DFT results

CuIn2 (space group P-3m1)
functional: r²SCAN
lowest Γ-point phonon frequency excluding acoustic modes (imaginary reported as negative): 57.61 cm⁻¹

cubic WO3, -1% uniaxial strain along [110]
functional: MACE-MPA-0 (machine-learned potential)
lowest Γ-point phonon frequency excluding acoustic modes (imaginary reported as negative): -107.6 cm⁻¹

TaLaMg2O6 (space group R-3)
functional: MACE-MPA-0+D3(BJ) (machine-learned potential)
E_f: -3.1 eV/atom

SiGe5 (space group I-4m2)
functional: Tersoff (force field)
remark: without LO-TO splitting
ω_max(Γ): 433 cm⁻¹

Ta3Mo4 (space group C2/m)
functional: PBE
E_f: -0.2 eV/atom

CoMg3Cs4F12 (space group R-3m)
functional: PBE+U
average volume per atom: 16 Å³ per atom

PtZrS4 (space group P2/m)
functional: r²SCAN
orientationally averaged effective hole mass (harmonic average): 0.538 m₀

Sn2AgAuLi2 (space group P-6m2), +2% biaxial strain in the (0001) plane
functional: PBE
DOS within ~0.2 eV of EF: 0.264 states/eV per atom

Ga3AlP2As2 (space group Cm), -0.75% uniaxial strain along [001]
functional: HSEsol
calculated bandgap energy: 1.9 eV

fluorite IrO2
functional: optB88-vdW
average volume per atom: 10 Å³ per atom
observed: IrO2 (P42/mnm): volume 10.68 Å³/atom (diffraction)

hcp Mg
functional: r2SCAN+rVV10
DOS within ~0.2 eV of EF: 0.333 states/eV per atom
Fermi-surface average of vF: 10.12 10⁵ m/s

Pb4SSeTe2 (space group Pmm2)
functional: PBE
a: 4.463 Å
b lattice parameter: 6.382 Å
c lattice constant: 8.980 Å
mass per unit volume: 7.760 g/cm³
mean nearest-neighbour (NN) spacing: 3.086 Å